Simulation summary

## orthorhombic Sr<sub>2</sub>Nb<sub>2</sub>SiO<sub>7</sub> [Pca2<sub>1</sub>]
hybrid DFT (HSE06) results
computed direct gap E<sub>g</sub>^dir: 2.02 eV

## tetragonal BaYZnFeO<sub>5</sub> [P4mm]
hybrid DFT (HSE06) results
computed direct gap E<sub>g</sub>^dir: 2.28 eV
calculated density: 6.12 g/cc

## triclinic discandium trisulfide (Sc<sub>2</sub>S<sub>3</sub>) [P-1]
hybrid DFT (HSE06) results
computed direct gap E<sub>g</sub>^dir: 2.62 eV
expt.: Sc2S3 (Fddd): band gap 2.8 eV

## RbK2GaO(O2)2 [Cmc21, no. 36]
hybrid DFT (HSE06) results
computed direct gap E<sub>g</sub>^dir: 4.34 eV
computed energy gap including spin-orbit interaction: 4.28 eV

## tetragonal aluminium tetraoxycarbide (Al<sub>4</sub>CO<sub>4</sub>) [I-4]
hybrid DFT (HSE06) results
computed direct gap E<sub>g</sub>^dir: 4.95 eV

## rhombohedral InTi<sub>2</sub>(PO<sub>4</sub>)<sub>3</sub> [R-3c]
hybrid DFT (HSE06) results
computed direct gap E<sub>g</sub>^dir: 3.02 eV
calculated density: 3.48 g/cc
ΔE vs. competing phases: -11 meV per atom

## tetragonal CsSrSb [P4/nmm]
hybrid DFT (HSE06) results
computed direct gap E<sub>g</sub>^dir: 2.06 eV
computed energy gap including spin-orbit interaction: 1.91 eV

## hexagonal silicon monoarsenide (SiAs) [P6<sub>3</sub>/mmc]
hybrid DFT (HSE06) results
computed direct gap E<sub>g</sub>^dir: 2.42 eV
computed energy gap including spin-orbit interaction: 1.26 eV
expt.: SiAs (C2/m): band gap 1.45 eV (powder, diffuse reflectance)